Experiment gives SiO2 (P42/mnm) an optical gap of 8.75 eV (single crystal, 290 K, optical absorption threshold). At the HSE06 level, β-quartz silica shows a calculated lowest direct band-gap energy E_dir of 7.523 eV.

At the revPBE level, Zr3Si3N8 [P-6, hexagonal] shows a calculated lowest direct band-gap energy E_dir of 2.203 eV.

According to LDA, ScPb2SbO6 [Imm2, orthorhombic] has a calculated lowest direct band-gap energy E_dir of 2.807 eV.

In experiments on unstrained HgGa2S4 (I-4), the smallest direct gap is 2.85 eV (single crystal, 300 K, approximate, onset of direct transitions, Schottky barrier photosensitivity spectrum). According to HSE06@PBE, HgGa2S4 (mercury thiogallate) [Ama2, orthorhombic] (+2.4% biaxial strain in the (001) plane) has a calculated lowest direct band-gap energy E_dir of 1.581 eV.

When Mg0.5Zn0.5O (alloy, P63mc) is measured, the band gap is 4.5 eV (film). At the PBEsol level, ordered Mg0.5Zn0.5O [Cm, monoclinic] shows a calculated lowest direct band-gap energy E_dir of 1.688 eV.

Experimentally, Ga2AlN3 (alloy, P63mc) has a band gap of 4.09 eV (film, photoluminescence peak). According to HSE06@PBE, Ga2AlN3 [P3m1, trigonal] (+1.5% biaxial strain in the (0001) plane) has a calculated lowest direct band-gap energy E_dir of 3.479 eV.

At the LDA level, GeBiSb3Te7 [P3m1] shows a calculated lowest direct band-gap energy E_dir of 0.150 eV.

Experiment gives unstrained NaNbO3 (Pbcm) a smallest direct gap of 4.45 eV (295 K, spectroscopic ellipsometry). At the PBE0@PBE level, NaNbO3 (sodium niobate) [Pna21, orthorhombic] (-1.5% biaxial strain in the (001) plane) shows a calculated lowest direct band-gap energy E_dir of 5.491 eV.